compound & space group & case & method & remark & result & observed \\
\hline
tetragonal Sc2FeAl4Ge2 & I4/mmm, tetragonal & - & DFT (r2SCAN) & - & lattice constant a 4.020 Å; lattice constant c 18.87 Å; density 4.345 g/cm³; mean distance to the nearest neighbour 2.561 Å; shortest distance between two atoms 2.383 Å & - \\
orthorhombic copper germanate & Pmma, orthorhombic & tellurium at the copper position (Te_Cu), 1 in every 8 substituted & r2SCAN+D3(BJ) & not the ground state & lattice constant a 8.393 Å; lattice constant b 2.982 Å; lattice constant c 4.936 Å; mean distance from the doped site to its 4 nearest neighbours 2.126 Å; change in volume per atom 5.180 % & - \\
tetragonal nickel aluminate (NiAl2O4) & I4_1/amd, tetragonal & gold at the aluminum position (Au_Al), 1 in every 8 substituted & DFT (PBEsol) & - & lattice constant a 5.714 Å; lattice constant c 8.327 Å; mean distance from the doped site to its 6 nearest neighbours 2.185 Å; change in volume per atom 3.345 % & - \\
monoclinic CsKO & C2/m, monoclinic & - & DFT (PBEsol) & - & lattice constant a 13.35 Å; lattice constant b 4.104 Å; lattice constant c 6.991 Å & - \\
tetragonal pentaniobium trisilicide (Nb5Si3) & I4/mcm, tetragonal & scandium at the niobium position (Sc_Nb) (site 3 of 3), x_Sc = 5% & DFT (r2SCAN) & - & lattice constant a 6.595 Å; lattice constant c 11.93 Å; mean distance from the doped site to its 11 nearest neighbours 2.920 Å; change in volume per atom 0.691 % & - \\
tetragonal NbFe2Pd & P4/mmm, tetragonal & - & DFT (r2SCAN) & - & lattice constant a 3.853 Å; lattice constant c 3.723 Å & - \\
α-germanium telluride & R3m, rhombohedral & silver at the germanium position (Ag_Ge), 1 in every 16 substituted & DFT (r2SCAN) & - & lattice constant a 4.157 Å; lattice constant c 11.17 Å; mean distance from the doped site to its 6 nearest neighbours 3.072 Å; change in volume per atom -0.558 % & - \\
Hf2ZrSnO8 & P-42m & - & DFT (r2SCAN) & doubtful: two programs disagree under PBEsol & lattice constant a 5.086 Å & - \\
trigonal diiron silicide (Fe2Si) & P-3m1, trigonal & titanium at the iron position (Ti_Fe) (next to 2 Fe and 6 Si), 1 in every 24 substituted & DFT (PBEsol) & - & lattice constant a 3.911 Å; lattice constant c 4.804 Å; mean distance from the doped site to its 8 nearest neighbours 2.518 Å; change in volume per atom 2.052 % & - \\
Y4AgAl3 & - & (110) surface slab, around 10 Å in thickness & DFT (PBEsol) & - & lattice constant a 5.020 Å; lattice constant b 14.48 Å; mean distance to the nearest neighbour 3.016 Å; height between the outermost atoms 7.966 Å & - \\
hexagonal TaNbCAs & P6_3mc, hexagonal & tungsten at the tantalum position (W_Ta), 1 in every 8 substituted & DFT (r2SCAN) & - & lattice constant a 3.336 Å; lattice constant c 11.82 Å; mean distance from the doped site to its 3 nearest neighbours 2.170 Å; change in volume per atom -0.357 % & - \\
orthorhombic WAlO4 & Cmmm, orthorhombic & - & DFT (r2SCAN) & - & lattice constant a 6.333 Å; lattice constant b 6.638 Å; lattice constant c 2.825 Å & - \\
YbCuAl2 & C2/m & Zr substituting for Yb (20-fold site), 1 in 9 & DFT (r2SCAN) & - & lattice constant a 9.329 Å; lattice constant b 5.390 Å; lattice constant c 8.910 Å; mean distance from the doped site to its 20 nearest neighbours 3.272 Å; change in volume per atom -1.282 % & - \\
monoclinic Mg2CuInSe4 & Cm, monoclinic & tin at the indium position (Sn_In), 1 in every 6 substituted & DFT (r2SCAN) & - & lattice constant a 15.28 Å; lattice constant b 4.197 Å; lattice constant c 7.243 Å; mean distance from the doped site to its 4 nearest neighbours 2.735 Å; change in volume per atom 0.551 % & - \\
In2Ge2O7 & I41/amd & Bi substituting for In, 1 in 8 & DFT (r2SCAN) & - & lattice constant a 6.934 Å; lattice constant c 9.807 Å; mean distance from the doped site to its 2 nearest neighbours 2.302 Å; change in volume per atom 1.604 % & - \\
tetragonal SrRh2P2 & I4/mmm, tetragonal & sulfur at the phosphorus position (S_P), 1 in every 10 substituted & DFT (r2SCAN) & - & lattice constant a 3.941 Å; lattice constant c 12.11 Å; mean distance from the doped site to its 4 nearest neighbours 2.878 Å; change in volume per atom 1.998 % & - \\
monoclinic Hf2Ta3Nb3C8 & C2/m, monoclinic & zirconium at the hafnium position (Zr_Hf), 1 in every 4 substituted & DFT (r2SCAN) & - & lattice constant a 11.05 Å; lattice constant b 6.378 Å; lattice constant c 6.393 Å; mean distance from the doped site to its 6 nearest neighbours 2.289 Å; change in volume per atom 0.269 % & - \\
orthorhombic Sc4N2Te3 & Pnma, orthorhombic & chlorine at the tellurium position (Cl_Te) (4-fold site), 1 in every 12 substituted & DFT (r2SCAN) & - & lattice constant a 6.806 Å; lattice constant b 11.18 Å; lattice constant c 10.56 Å; mean distance from the doped site to its 4 nearest neighbours 2.854 Å; change in volume per atom -1.536 % & - \\
monoclinic Ga8N3P3Sb2 & Pm, monoclinic & - & DFT (PBEsol) & - & lattice constant a 6.815 Å; lattice constant b 3.790 Å; lattice constant c 12.40 Å & - \\
rhodium(III) oxide(II) & - & - & hybrid DFT (HSE06) & - & lattice constant a 7.222 Å; lattice constant b 5.146 Å; lattice constant c 5.367 Å; density 8.452 g/cm³; mean distance to the nearest neighbour 1.992 Å; shortest distance between two atoms 1.976 Å & a = 7.243, b = 5.169, c = 5.381 Å (diffraction, on the paper's own axes), density 8.35 g/cm³ (high-pressure orthorhombic, X-ray density) \\
cubic barium indium tantalate (Ba2InTaO6) & Fm-3m, cubic & calcium at the barium position (Ca_Ba), x_Ca = 12.5% & hybrid DFT (HSE06) & - & lattice constant a 8.268 Å; mean distance from the doped site to its 12 nearest neighbours 2.902 Å; change in volume per atom -0.798 % & - \\
B2 TiRu & Pm-3m & - & DFT (r2SCAN) & - & lattice constant a 3.070 Å; density 8.549 g/cm³; mean distance to the nearest neighbour 2.659 Å; mean distance from Ti to its 8 nearest neighbours 2.659 Å & a = 3.06 Å (CsCl type) \\
Ag4Cu & P4/mmm & Mg substituting for Ag (site 5 of 5), 12.5% Mg & DFT (r2SCAN) & doubtful: the k-mesh, or the interpolation on it, may be too coarse & lattice constant a 2.886 Å; lattice constant c 19.53 Å & - \\
Cd3ZnS3Te & P1 & - & DFT (r2SCAN) & - & lattice constant a 4.198 Å; lattice constant b 9.355 Å; lattice constant c 11.06 Å & - \\
Ti2WSi2 & P4/mbm & - & DFT (r2SCAN) & - & lattice constant a 6.511 Å; lattice constant c 3.459 Å; density 7.604 g/cm³; mean distance to the nearest neighbour 2.466 Å; shortest distance between two atoms 2.365 Å & - \\
hexagonal Hf3Ir2Au3 & P-62m, hexagonal & - & DFT (r2SCAN) & - & lattice constant a 7.285 Å; lattice constant c 3.177 Å & - \\
tetragonal MgPd7As2Te2 & I4/mmm, tetragonal & chlorine at the tellurium position (Cl_Te), 1 in every 4 substituted & DFT (r2SCAN) & - & lattice constant a 3.932 Å; lattice constant c 29.25 Å; mean distance from the doped site to its 5 nearest neighbours 2.766 Å; change in volume per atom -0.907 % & - \\
Hf3Rh2In3 & P-62m & Ir substituting for Rh, 1 in 6 & DFT (r2SCAN) & - & lattice constant a 7.450 Å; lattice constant c 3.261 Å; mean distance from the doped site to its 11 nearest neighbours 2.900 Å; change in volume per atom 0.127 % & - \\
monoclinic Ag8Sn3 & C2/m, monoclinic & - & DFT (r2SCAN) & - & lattice constant a 9.381 Å; lattice constant b 4.248 Å; lattice constant c 10.88 Å; density 9.617 g/cm³; mean distance to the nearest neighbour 2.941 Å; β of the conventional cell 103.9 ° & - \\
cubic Na4BrI3 & Pm-3m, cubic & - & DFT (r2SCAN) & - & lattice constant a 6.346 Å & - \\
monoclinic Bi2AsS2 & C2/m, monoclinic & - & hybrid DFT (HSE06) & - & lattice constant a 10.94 Å; lattice constant b 4.060 Å; lattice constant c 12.84 Å; density 7.043 g/cm³; mean distance to the nearest neighbour 2.545 Å; β of the conventional cell 113.0 ° & - \\
Mg8Ag6Sn & - & (10-11) surface slab, thickness t ≈ 13 Å (ordered-cell indices) & DFT (PBEsol) & - & lattice constant a 7.256 Å; lattice constant b 7.256 Å; mean distance to the nearest neighbour 2.744 Å; height between the outermost atoms 11.15 Å & - \\